Simulation summary

crystal & symmetry & case & theory & remark & result & experiment \\
\hline
TiV₃N & P4/mmm & - & HSE & - & mean atomic volume 12 Å³/atom & - \\
Cs₄RuO₄(001) surface & I4/m & 11.8 Å film & HSEsol & not the ground state & largest local spin magnetic moment μ_spin 1.179 μB & - \\
V4CrMn & P4/mmm & - & r²SCAN & - & a 2.891 Å; c-axis lattice parameter 8.845 Å; density 6.980 g/cc; average distance from each atom to its closest neighbor 2.485 Å; smallest interatomic separation 2.479 Å & - \\
FePt2Au3 & Cm & - & r²SCAN & - & computed electronic band gap 0.0 eV & - \\
Na₂CdSnO₄ & P2/m & Cl_O (next to 1 Cd, 3 Na and 2 Sn), 1 in 16 & r²SCAN & - & a 5.841 Å; lattice parameter b 3.300 Å; c-axis lattice parameter 5.883 Å; average of the 6 shortest interatomic distances from the doping site 2.639 Å; volumetric strain based on volume per atom 6.253 % & - \\
CrCo5 & Amm2 & - & GGA-PBEsol & doubtful & N(E) within ~0.2 eV of EF 1.129 states/eV per atom; near-EF spin polarization -13.71 %; arithmetic mean of the Voigt and Reuss shear moduli 135.0 GPa; E_Hill 342.1 GPa; largest local spin magnetic moment μ_spin 1.388 μB; Hill-averaged Poisson ratio 0.267 & - \\
RuAl₂ & Fddd & Sb_Al, 1 in 16 & HSEsol & doubtful: the moment doesn't fit the electron count, so bands are partly filled on this k-mesh & computed widest band gap in the vicinity of the Fermi level 0.275 eV; computed ε(lowest unoccupied) − ε(highest occupied) 0.000 eV; net spin magnetization integrated over the cell 1.25 μB; largest local spin magnetic moment μ_spin 0.272 μB & undoped RuAl2 (Fddd): band gap = 0.3 eV (polycrystal, 95% dense, Arrhenius fit of resistivity above 500 K) \\
MgY₂Se₃(001) surface & I4/mmm & 8.6 Å film & HSE & doubtful: it includes the strain energy of another functional's geometry & specific surface energy 0.8 J/m^2 & - \\